DFT results

PBEsol+D3 gives CaPb2 (space group R-3m) an average volume per atom of 32.1 Å³/atom.

r2SCAN gives Cd$_{3}$Zn$_{2}$Se$_{3}$Te$_{2}$ (space group R3m) (at 1 GPa) an average volume per atom of 22.9 Å³/atom.

PET-OMAD-S (machine-learned potential) gives GaSb (space group Pa-3) an average volume per atom of 26.0 Å³/atom.

EAM (force field) gives Fe$_{2}$Ni$_{7}$ (space group P$\bar{3}$1m) an average volume per atom of 11.0 Å³/atom.

TPSS predicts that Nb$_{3}$W$_{4}$Mo (space group P4/mmm) has an average volume per atom of 16.5 Å³/atom.

rVV10 gives CSe2 (space group P42/mnm) (at 3 GPa) an average volume per atom of 23.8 Å³/atom.

r2SCAN gives Ge$_{7}$S$_{2}$SeTe$_{4}$ (space group R3m) (+1.6% biaxial strain in the (0001) plane) an average volume per atom of 25.5 Å³/atom.

MACE-MPA-0 (machine-learned potential) gives ErZr$_{2}$Ga$_{4}$ (space group I4/mmm) an average volume per atom of 19.9 Å³/atom.

HSE06+D3(BJ) gives ZrSHCl (space group R3m) an average volume per atom of 16.0 Å³/atom.

HSE06 predicts that MoCo4Al5 (space group P4/mmm) has an average volume per atom of 11.9 Å³/atom.

HSE06 gives Cr$_{2}$NiAu (space group P4/mmm) (+2.4% uniaxial strain along [110]) (remark: doubtful) an average volume per atom of 15.5 Å³/atom.

As measured, unstrained InSb (F-43m) has a volume of 33.98 Å³/atom (diffraction). MS-PBEl predicts that wurtzite InSb (space group P63mc) (+2.4% uniaxial strain along [0001]) has an average volume per atom of 36.1 Å³/atom.

r2SCAN predicts that ZrAuSn (space group Pnma) has an average volume per atom of 20.7 Å³/atom.

MACE-MPA-0 (machine-learned potential) gives HfTi$_{3}$CN$_{2}$ (space group P1) (-1.6% uniaxial strain along [100]) an average volume per atom of 11.7 Å³/atom.

r2SCAN gives W$_{4}$ReMo$_{3}$Sn$_{4}$ (space group Amm2) (+1.5% biaxial strain in the (100) plane) an average volume per atom of 18.9 Å³/atom.

PBEsol predicts that Ni$_{2}$Ag$_{2}$In$_{5}$Bi (space group P3m1) (at 1.5 GPa) has an average volume per atom of 20.2 Å³/atom.

HSE06 gives Be$_{2}$ZnHg$_{5}$S$_{8}$ (space group C2) an average volume per atom of 21.6 Å³/atom.

N12 gives CdMg3S3Te (space group R3m) an average volume per atom of 24.9 Å³/atom.

r2SCAN gives Cu$_{5}$InF$_{8}$ (space group R$\bar{3}$m) an average volume per atom of 13.1 Å³/atom.

PET-OMat-S (machine-learned potential) predicts that VCu$_{3}$ (space group P6$_{3}$/mmc) (remark: not the ground state) has an average volume per atom of 12.5 Å³/atom.

SevenNet-l3i5 (machine-learned potential) predicts that La2Pt3ZnSn4 (space group P-4m2) (+3% biaxial strain in the (001) plane) has an average volume per atom of 23.6 Å³/atom.

PET-OMAD-S (machine-learned potential) predicts that CaZrN$_{2}$ (space group R$\bar{3}$m) has an average volume per atom of 13.0 Å³/atom.

optB88-vdW predicts that tetradymite-type Bi$_{2}$SeTe$_{2}$ has an average volume per atom of 34.6 Å³/atom.

PET-OMAD-S (machine-learned potential) gives ZnAl3AsTe4 (space group P1) an average volume per atom of 28.2 Å³/atom.